Calculated properties

CsRbV$_2$N$_4$ (F-43m, No. 216), biaxial ε$_∥$ = -2.4%, (001) plane by PET-OMat-S (machine-learned potential) -> volume 18 Å³/atom
Sc$_4$SnBiTe$_2$ (P2/m, No. 10) by DFT (LDA) -> D(E) averaged from about 0.2 eV below to about 0.2 eV above E$_F$ 0.372 states/eV per atom
Cu$_2$FeSnS$_4$ (I-42m, No. 121) by DFT-PBEsol (remark: not the ground state) -> formation energy per atom -0.4 eV per atom; vs observed: formation enthalpy -417.3 kJ/mol (298.15 K, calorimetry of reaction from binary sulfides)
Au$_3$AgIn$_3$Sb$_2$ (C222$_1$, No. 20) by DFT-HSE06 -> D(E) averaged from about 0.4 eV below to about 0.4 eV above E$_F$ 0.300 states/eV per atom
MgBe$_2$Zn$_2$S$_5$ (R3m, No. 160), biaxial ε$_∥$ = -1%, (10-10) plane by GAM -> hole effective mass (harmonic mean over directions) 0.670 mₑ, E(ε) − E(0) 1.798 meV/atom, mean in-plane stress (negative in compression) -1.426 GPa
YIrP (P-6m2) by DFT-HSE06 -> computed band gap 0.0 eV
HfFe$_2$Al (Pm-3m, No. 221) by PBEsol+DMFT -> max. long-lived d moment (PM state) 0.335 Bohr magnetons, largest unscreened (instantaneous) d-shell local moment 1.682 Bohr magnetons, quasiparticle mass enhancement factor m*/m$_b$ 1.450
FeNi9Zn2 (P4/mmm), at 2.5 GPa by DFT-r2SCAN -> cell parameter a 3.516 Å, lattice parameter c 10.52 Å, theoretical density 9.131 g/cm³, average distance from each atom to its closest neighbor 2.471 Å, d$_{min}$(Zn–first shell) 2.485 Å, distance from zinc to the furthest atom in its first coordination sphere 2.506 Å
Ag2Ta2Se5S (Cm), -2% uniaxial strain along [010] by PET-OMAD-S (machine-learned potential) -> E(ε) − E(0) 2.756 meV/atom, tension-positive uniaxial stress -2.218 GPa
Nb$_4$WSe$_{10}$ (R3m, No. 160), biaxial ε$_∥$ = -3%, (0001) plane by r²SCAN+rVV10 -> volume 21 Å³/atom
Ti$_2$S$_3$ (R-3, No. 148), uniaxial strain ∥ [11-20]: +3% by DFT-r2SCAN -> volume 18 Å³/atom
UNi$_2$P$_2$O$_{10}$ (P-1, No. 2) by PET-OMat-S (machine-learned potential) -> VRH shear modulus G 48.75 GPa, VRH Young's modulus 124.9 GPa, Poisson's ratio from the Hill-averaged bulk and shear moduli 0.281, polycrystalline longitudinal elastic wave velocity v$_l$ 5.674 km s⁻¹, v$_t$ (polycrystal) 3.130 km s⁻¹, Debye temperature from elastic constants 443.4 K
BaMn2NP (Cmcm), at 10 GPa by MACE-MPA-0 (machine-learned potential) (remark: not the ground state) -> volume 14 Å³/atom
alpha-SrSiO$_3$ by DFT-r2SCAN -> d$_{min}$(Sr–first shell) 2.458 Å, distance from strontium to the furthest atom in its first coordination sphere 2.738 Å
Al$_2$GaTe$_3$ (C2/m, No. 12) by rev-vdW-DF2 -> volume 31 Å³/atom
MgHgPb$_2$As$_4$ (I-4, No. 82) by DFT-r2SCAN -> formation energy per atom -0.1 eV per atom